Simulation summary

tetragonal tungsten silicide (space group I4/mmm)
functional: PBE
DOS near E<sub>F</sub> (about ±0.2 eV): 0.088 states/eV per atom

MgZn<sub>3</sub>S<sub>3</sub>Te (space group P3m1), under uniaxial strain of +3% in the [11-20] direction, other dimensions fixed
functional: PBEsol
remark: without LO-TO splitting
highest optical phonon frequency at Γ: 350 cm^-1

NaCl-type caesium fluoride
functional: LDA
mean electronic dielectric constant ε<sub>∞</sub>: 2.529
mean long-wavelength refractive index: 1.590
n<sub>e</sub> − n<sub>o</sub>: 0.000
experiment: electronic permittivity = 2.16 (293 K), refractive index = 1.478 (cubic, at 589 nm, 298 K)

K2BaGeO4 (space group I-4), at 3 GPa
functional: HSE06@PBE
theoretical band-gap energy: 4.88 eV

CuAlS2 (space group I-42d), on the lattice of CuAlSe2
functional: PBE
hole effective mass (harmonic mean over directions): 0.738 m_e
experiment: unstrained CuAlS2 (I-42d): hole mass = 1.1 m_e (single crystal, heavy holes, topmost valence band V1, from exciton translation mass 1.0-1.3, exciton reflectivity analysis)

ordered Na<sub>0.75</sub>Li<sub>0.25</sub>S (space group P3m1), -2% (0001) biaxial strain
functional: PET-OMat-S (machine-learned potential)
cell volume per atom: 20.5 A^3/atom

GaAlB2N4 (space group P3m1)
functional: HSEsol
theoretical band-gap energy: 4.83 eV

tin(II) oxide, nanosheet
functional: LDA
IP: 5.64 eV

MoZrS<sub>4</sub> (space group Cmmm), under 1 GPa
functional: PET-OMAD-S (machine-learned potential)
cell volume per atom: 20.0 A^3/atom

ordered Mg<sub>0.5</sub>Zn<sub>0.5</sub>O (space group R-3m), -2% (0001) biaxial strain
functional: PBE
length of lattice vector a: 2.977 Å
unit cell dimension c: 30.07 Å
density: 5.255 g cm⁻³
average nearest-neighbor distance: 2.116 Å
shortest Zn–X distance (X in the first shell): 2.144 Å
maximum distance from Zn to its first-shell neighbors: 2.154 Å

cobaltous chloride, nanosheet, uniaxial strain ε<sub>yy</sub> = +0.5%, y in-plane and ⊥ shortest lattice vector
functional: HSEsol
IP: 8.15 eV

AlScInN<sub>3</sub> (space group C2/m), ordered C2 structure with 57% unlike-atom pairs
functional: mBJ
hole effective mass (harmonic mean over directions): 0.651 m_e

Rb<sub>2</sub>FBr (space group P4/mbm), ε_[100] = -0.5%, uniaxial
functional: r2SCAN
cell volume per atom: 30.4 A^3/atom

molybdenum(IV) selenide, nanosheet, lattice parameters set to MoS<sub>2</sub> values
functional: PBE
IP: 5.15 eV

dilead silicate (space group I4/mmm)
functional: PBE
cell volume per atom: 13.4 A^3/atom
experiment: Pb2SiO4 (C2): volume = 16.01 Å³/atom (diffraction)

sphalerite (zinc monosulfide), ε_[111] = +2%, uniaxial
functional: LDA
E(ε) − E(0): 2.582 meV atom⁻¹